Simulation summary

When MgSnSeTe [P4/mmm, tetragonal] (under uniaxial strain of +1.5% in the [110] direction) is calculated with PET-OMat-S (machine-learned potential), the energy relative to the unstrained structure is 1.870 meV/atom and the σ (uniaxial, tension positive) is 1.431 GPa. We ran GGA-PBE on WMoN₂ [P3m1, trigonal] ((0001)-plane biaxial strain: +1%) and found that its volume per atom is 10 Å^3/atom. We ran LDA on In₃Al₃N₅P [P3m1, trigonal] (+2.4% biaxial (0001) strain at constant perpendicular cell length) and found that its computed electronic band gap is 0.0 eV. When Rb₆KMnAs₄ [Pmn2₁, orthorhombic] is calculated with GGA-PBE, the net magnetic moment μ is 0.2 μB/atom. When In₈TeS₃Se₄ [P3m1, trigonal] (+2% uniaxial deformation along [11̄00], cell otherwise fixed) is calculated with PBE+D3(BJ) (remark: doubtful: the gap is so narrow that the bands may be crossed or inverted), the computed minimum direct energy gap is 0.074 eV. We ran GGA-PBEsol on In₂AlP₂As [Cm, monoclinic] and found that its hole effective mass m_h* harmonically averaged over directions is 0.167 m_e, its modulus of rigidity (Hill average) is 34.28 GPa, its VRH-averaged elastic modulus E is 88.20 GPa, its polycrystalline Poisson's ratio ν (Hill average) is 0.286 and its Vickers hardness predicted by an empirical model is 5.176 GPa. We ran GGA-PBE on Ga₃P₂As [Cc, monoclinic] and found that its volume per atom is 22 Å^3/atom. Measurements on CuSe (P63/mmc) find a volume of 19.31 Å³/atom (diffraction). When CuSe [Pmmn, orthorhombic] is calculated with r2SCAN+D3(BJ), the volume per atom is 18 Å^3/atom. In the lab, Cd2ZnSe3 (alloy, P63mc) shows a band gap of 1.99 eV (295 K, photoluminescence). When Cd₂ZnSe₃ [P3m1, trigonal] is calculated with GW (G0W0@PBE), the computed minimum direct energy gap is 1.112 eV. We ran PET-OMat-S (machine-learned potential) on HfRu₂VO₈ [P4̄m2, tetragonal] and found that its minimum optical phonon frequency ω_min at the Γ point (imaginary modes negative) is 57.90 cm^-1. We ran PET-MAD-S 1.6 (machine-learned potential) on Ta₃VSe₁₀ [P4̄, tetragonal] and found that its modulus of rigidity (Hill average) is 18.22 GPa, its VRH-averaged elastic modulus E is 44.83 GPa, its stiffness matrix element C11 is 69.47 GPa, its stiffness matrix element C12 is 17.01 GPa, its stiffness matrix element C13 is 17.32 GPa and its stiffness matrix element C33 is 28.87 GPa. When Ni₄OF₆ [P6₃mc, hexagonal] is calculated with PBE+U, the net magnetic moment μ is 0.0 μB/atom. We ran RPBE on Fe₃NiN [Pm3̄m, cubic] and found that its volume per atom is 11 Å^3/atom. Measurements on MoSSe (Janus 1H monolayer, P3m1) find an optical gap of 1.75 eV (monolayer, 77 K, photoluminescence). When MoSSe [P6₃mc, hexagonal] is calculated with HSE06@PBE, the computed electronic band gap is 1.1 eV. When Hf3ZrO8 [P-1] (P-1 order with 41% unlike pairs) is calculated with MACE-MPA-0 (machine-learned potential), the enthalpy of formation is -3.7 eV/atom. We ran r²SCAN on NbO₂ [I4₁/a, tetragonal] (under uniaxial strain of -1.6% in the [001] direction) and found that its volume per atom is 12 Å^3/atom. When WSSe [Cm, monoclinic] (under uniaxial strain of +3% in the [010] direction) is calculated with vdW-DF-cx, the hole effective mass m_h* harmonically averaged over directions is 0.697 m_e, the energy relative to the unstrained structure is 10.55 meV/atom and the σ (uniaxial, tension positive) is 5.641 GPa. We ran GGA-PBEsol on PbZnTe₂ [I4/mcm, tetragonal] and found that its theoretical density is 8.187 g/cm³, its average nearest-neighbor distance ⟨d_NN⟩ is 3.162 Å, its a-axis length is 7.495 Å, its c-axis length is 7.622 Å and its mean bond length between the Pb site and its 4 nearest neighbours is 3.126 Å. We ran GGA-PBEsol on MgZnSi₂N₄ [Pc, monoclinic] (+2.4% uniaxial deformation along [010], cell otherwise fixed) and found that its m_e* is 0.33 m_e. Experimentally, HgTe (zinc blende, F-43m) has a highest zone-centre phonon of 116 cm⁻¹ (film, 1.5 K, resonant Raman scattering). We ran PET-MAD-S 1.6+D3(BJ) (machine-learned potential) on wurtzite HgTe (+1.5% biaxial (112̄0) strain at constant perpendicular cell length) (remark: without LO-TO splitting) and found that its highest optical phonon frequency at Γ is 136 cm^-1. We ran PBE+D3(BJ) on β-quartz SiO₂ (shear strain of +0.75% between the [11̄00] and [112̄0] directions) (remark: doubtful) and found that its hole effective mass m_h* harmonically averaged over directions is 3.012 m_e. Measurements on Mn3GaN (Pm-3m) find a volume of 11.85 Å³/atom (diffraction). When Mn3GaN [Pm-3m] is calculated with LDA, the volume per atom is 10 Å^3/atom. When MoCo₂B₄ [Immm, orthorhombic] (+3% biaxial (010) strain at constant perpendicular cell length) is calculated with vdW-DF-cx, the mean density of states in a window of roughly ±0.2 eV centred on E_F is 0.297 states/eV per atom, the energy relative to the unstrained structure is 32.54 meV/atom and the mean in-plane stress σ_∥ (positive = tensile) is 19.85 GPa. When Na₃Li₃Bi₂ [P3m1, trigonal] is calculated with PET-MAD-S 1.6 (machine-learned potential), the minimum optical phonon frequency ω_min at the Γ point (imaginary modes negative) is 34.82 cm^-1. When Zr₂Nb₃N₅ [R3̄m, rhombohedral] (external pressure of 3 GPa) is calculated with GGA-PBE, the volume per atom is 11 Å^3/atom. When ZrO2 (monoclinic, P21/c) is measured, the smallest direct gap is 5.3 eV (electron energy loss spectroscopy). When cubic ZrO₂ is calculated with GW (G0W0@LDA), the computed minimum direct energy gap is 5.356 eV. In the lab, unstrained TaN (ε, hexagonal, P-62m) shows a band gap of 0 eV (a metal, no gap). When TaN [P6̄2m, hexagonal] ((0001)-plane biaxial strain: +2%) is calculated with rev-vdW-DF2, the computed electronic band gap is 0.0 eV. When LaLuTi₂O₆ [I4̄2m, tetragonal] is calculated with GGA-PBEsol, the mean density of states in a window of roughly ±0.2 eV centred on E_F is 0.568 states/eV per atom. When Be₂BiI [P3m1, trigonal] is calculated with r2SCAN+D3(BJ), the bulk modulus K is 26 GPa. We ran r²SCAN on an isolated sheet of HfPtS₂Se₂ (biaxially strained in plane by +0.8%) and found that its computed electronic band gap is 0.9 eV. When stannite-type Cu₂ZnGeS₄ (external pressure of 4 GPa) is calculated with GGA-PBEsol, the volume per atom is 17 Å^3/atom. When NiCuAl₃ [P3m1, trigonal] is calculated with EAM (force field), the volume per atom is 16 Å^3/atom.